First-principles data

V6O13 (space group C2/m) by PBE -> lattice constant a 11.926 Å, lattice constant b 3.683 Å, lattice constant c 10.250 Å, cell angle β 100.71 degrees; vs experiment: a = 11.922, b = 3.68, c = 10.138 Å (on the paper's own axes)
orthorhombic BaEr2O5Zn (space group Pnma) by HSE06 -> lattice constant a 12.226 Å, lattice constant b 5.656 Å, lattice constant c 7.016 Å; vs experiment: a = 7.045, b = 12.298, c = 5.694 Å (orthorhombic green phase (BaY2CuO5 type), (Pbnm setting, x-ray powder Rietveld refinement, on the paper's own axes)
orthorhombic KO10V4 (space group Cmcm) by r²SCAN+D3 -> lattice constant a 3.640 Å, lattice constant b 11.457 Å, lattice constant c 18.723 Å; vs experiment: a = 3.678, b = 11.612, c = 18.633 Å (diffraction, on the paper's own axes)
β-MgMoO4 by r²SCAN0 -> lattice constant a 10.228 Å, lattice constant b 9.218 Å, lattice constant c 6.995 Å, cell angle β 107.12 degrees
B2 GaRu by revPBE+D3 -> lattice constant a 2.984 Å; vs experiment: a = 3.01 Å (CsCl type)
rhombohedral B6ClK3O10 (space group R3m) by r²SCAN -> lattice constant a 10.082 Å, lattice constant c 8.879 Å; vs experiment: a = 10.075, c = 8.864 Å (296 K, diffraction)
CsCl-type AlRu by PBEsol -> lattice constant a 2.977 Å; vs experiment: a = 2.992 Å (quoted from Fleischer et al.)
monoclinic Cl3Ga (space group C2/m) by PBE+D3 -> lattice constant a 12.019 Å, lattice constant b 6.903 Å, lattice constant c 7.032 Å, cell angle β 125.63 degrees